Sc3InN4 [P4/mmm] by RPBE → bulk modulus K 170 GPa
NiScP [F-43m] by PBEsol+U → bulk modulus K 145 GPa
La2Mn2O7 [Fd-3m] by DFT-PBEsol → bulk modulus K 189 GPa
NaCl-type TlI by DFT-PBE (remark: doubtful) → bulk modulus K 14 GPa; vs measured: TlI (Cmcm): bulk modulus = 17.1 GPa
face-centered cubic Au by MACE-MPA-0 (machine-learned potential) → bulk modulus K 135 GPa; vs measured: bulk modulus = 166 GPa (fcc)
ordered Mg0.4Zn0.6O [R3m] by rigid-ion Morse (force field) → bulk modulus K 138 GPa
ordered Mg0.5Zn0.5O [P3m1] by DFT-PBE → bulk modulus K 121 GPa
Sn5C3 [P-43m] by DFT (r2SCAN) → bulk modulus K 90 GPa
NbMo2N3 [P-3m1] by MACE-MPA-0 (machine-learned potential) → bulk modulus K 380 GPa
AlN [Fm-3m] by DFT-PBEsol → bulk modulus K 263 GPa; vs measured: bulk modulus = 221 GPa (rock-salt, high-pressure phase, zero-pressure value, energy-dispersive XRD)
Mg4H7F [Amm2] by DFT-PBEsol → bulk modulus K 56 GPa
CdO [F-43m] by MACE-MPA-0 (machine-learned potential) → bulk modulus K 89 GPa; vs measured: CdO (Fm-3m): bulk modulus = 150 GPa (powder, high-pressure X-ray diffraction)